Task: estimate the PBE+U result for rhombohedral Mn<sub>3</sub>AsO<sub>4</sub>F<sub>3</sub> (R3, no. 146).
Answer: formation energy per atom -2.25 eV atom⁻¹

Task: estimate the WC result for HfWO5 (I4mm).
Answer: formation energy per atom -2.69 eV atom⁻¹

Task: estimate the PET-MAD-S 1.6 (machine-learned potential) result for monoclinic ordered Hf<sub>0.5</sub>Zr<sub>0.5</sub>AsP (Pm, no. 6).
Answer: formation energy per atom -0.95 eV atom⁻¹

Task: estimate the PBEsol result for rhombohedral K<sub>4</sub>AlTaCl<sub>12</sub> (R-3m, no. 166).
Answer: formation energy per atom -1.75 eV atom⁻¹

Task: estimate the LDA result for orthorhombic ordered HfW<sub>0.5</sub>Mo<sub>0.5</sub>Si<sub>4</sub> (Cmm2, no. 35) (remark: doubtful: it includes the strain energy of another functional's geometry).
Answer: formation energy per atom -0.44 eV atom⁻¹

Q: What does TPSS give for hexagonal AlTaTe<sub>4</sub> (P-6m2, no. 187) (remark: doubtful: it includes the strain energy of another functional's geometry)?
A: The formation energy per atom is -0.18 eV atom⁻¹.

Task: estimate the PBEsol result for L12 YPt<sub>3</sub> (Pm-3m, no. 221).
Answer: formation energy per atom -0.99 eV atom⁻¹
In the lab, YPt3 (Pm-3m) shows a formation enthalpy of -347.6 kJ/mol (direct synthesis calorimetry).

Task: estimate the optB88-vdW result for rhombohedral WNbCSi (R3m, no. 160).
Answer: formation energy per atom -0.14 eV atom⁻¹

Q: What does LDA give for rhombohedral B<sub>6</sub>N<sub>5</sub>Sb (R32, no. 155) (remark: doubtful: it includes the strain energy of another functional's geometry)?
A: The formation energy per atom is -0.54 eV atom⁻¹.

Q: What does SevenNet-l3i5 (machine-learned potential) give for rhombohedral TlScSSe (R3m, no. 160)?
A: The formation energy per atom is -1.32 eV atom⁻¹.

Task: estimate the PBEsol result for orthorhombic ordered ZrGe<sub>0.5</sub>Si<sub>0.5</sub>O<sub>4</sub> (Cmm2, no. 35).
Answer: formation energy per atom -2.73 eV atom⁻¹

Task: estimate the PBE result for the Mo-Pt-Ru-Cu compound Mo9PtRuCu (P4mm, no. 99) (remark: doubtful: it includes the strain energy of another functional's geometry).
Answer: formation energy per atom 0.12 eV atom⁻¹